First-principles data

Crystal	Space group	System	Functional	Remark	Result	observed
ordered Ta0.6Nb0.4C	Immm	-	r2SCAN	-	density of states within about 0.2 eV of the Fermi level 0.319 states/eV per atom	-
intermetallic Au8CuIn2	Immm	(001) slab, 5.9 Å thick film	HISS	-	calculated band gap 0.00 eV	-
intermetallic CoNiCu	P4mm	(110) slab, 5.2 Å thick film	r2SCAN	-	density of states within about 0.2 eV of the Fermi level 0.889 states/eV per atom; spin polarisation near the Fermi level -75.41 %; largest spin moment on one atom 2.095 μB	-
Ta8GeS15	R3m	-	rev-vdW-DF2	-	density of states within about 0.4 eV of the Fermi level 0.519 states/eV per atom	-
RbIO3	Pmn21	-	r2SCAN	-	calculated smallest direct gap 3.111 eV	RbIO3 (R3m): optical gap = 4.0 eV (at an unstated temperature)
wurtzite BP	-	Br(P), 6.25% Br-doped	PBEsol	doubtful: the cell's symmetry or starting geometry may have kept it from a lower structure	calculated widest gap near the Fermi level 0.431 eV; calculated gap between filled and empty levels 0.000 eV	undoped BP (adamantine, F-43m): band gap = 2.0 eV (300 K)
francium iron fluoride (Fr3FeF6)	Fm-3m	(110) slab, 13.5 Å thick film	r2SCAN	-	electron affinity 2.89 eV	-
copper gold oxide (CuAuO2)	I4122	Ge(Au), 1/8 substitution	r2SCAN	-	density of states within about 0.4 eV of the Fermi level 0.447 states/eV per atom	-
Ni6In2C	Fm-3m	(111) surface, 8.6 Å film	r2SCAN+rVV10	-	calculated band gap 0.00 eV	-
thallium gold sulfide (Tl2Au4S3)	Pmmn	S(Au)⁰ (site 1 of 2), pure-element reservoirs, 36-atom supercell	HSE06	-	defect formation energy 1.65 eV	-
intermetallic Mn2ZnGa	Fm-3m	Ni(Mn), 1/16 substitution	PBEsol+DMFT	-	largest lasting moment of a d shell in the paramagnet 2.753 μB; largest instantaneous moment of a d shell 3.079 μB	-
FeCo2NiSe6	R3	-	TASK	-	density of states within about 0.4 eV of the Fermi level 0.546 states/eV per atom	-
Ti2TaNbC3	R3m	neutral Ti-on-Ta antisite, 28-atom cell, from the pure elements	PET-MAD-S 1.6 (machine-learned potential)	-	defect formation energy -0.52 eV	-
intermetallic Nb2Ru3Al	P4/mmm	(110) slab, 8.8 Å thick film	r2SCAN	doubtful	density of states within about 0.2 eV of the Fermi level 0.479 states/eV per atom	-
titanium niobium silicide (TiNb3Si2)	Fmm2	-	r2SCAN	-	energy of formation -0.67 eV/atom	-
titanium silicide (Ti2Si)	I4/mcm	-	PET-OMat-S (machine-learned potential)	-	energy of formation -0.69 eV/atom	-
intermetallic SrMgAg	-	(100) slab, thickness ≈ 8 Å, indices referred to the ordered cell, Au substituted for the outermost Ag	LDA	-	calculated band gap 0.00 eV	-
intermetallic Zr4RuRh	P4/mmm	-	PET-OMAD-S (machine-learned potential)	-	energy of formation -0.48 eV/atom	-
HfSe3	P21/m	Re substituting for Se (site 1 of 3), 1 in 24	r2SCAN+D3(BJ)	-	lattice constant a 5.303 Å; lattice constant b 3.692 Å; lattice constant c 9.281 Å; mean distance from the doped site to its nearest neighbour 2.494 Å; change in volume per atom -3.714 %	-
intermetallic Mg6Ag2Ga	P-3m1	V(Mg)⁰ (next to 3 Ag, 1 Ga and 10 Mg), supercell size: 36 atoms	LDA	-	density of states within about 0.4 eV of the Fermi level 0.297 states/eV per atom	-
radium sulfide (RaS2)	C2/c	As(S), 1/16 substitution	GAM	doubtful: it includes the strain energy of another functional's geometry	substitution energy 1.75 eV	-
AgCdAlTe3	Cm	Ga substituting for Cd, 1 in 6	r2SCAN	-	lattice constant a 14.92 Å; lattice constant b 4.441 Å; lattice constant c 6.479 Å; mean distance from the doped site to its 4 nearest neighbours 2.813 Å; change in volume per atom 0.007 %	-
intermetallic ZrV4Mo	F-43m	Cr(V), 1/16 substitution	r2SCAN	-	substitution energy 0.02 eV	-
Cd5Zn5S8Se2	Cm	neutral Zn vacancy (site 5 of 5), 40-atom cell	PBEsol	doubtful: the moment doesn't fit the electron count, so bands are partly filled on this k-mesh	net spin moment of the cell 0.792 μB; largest spin moment on one atom 0.121 μB	-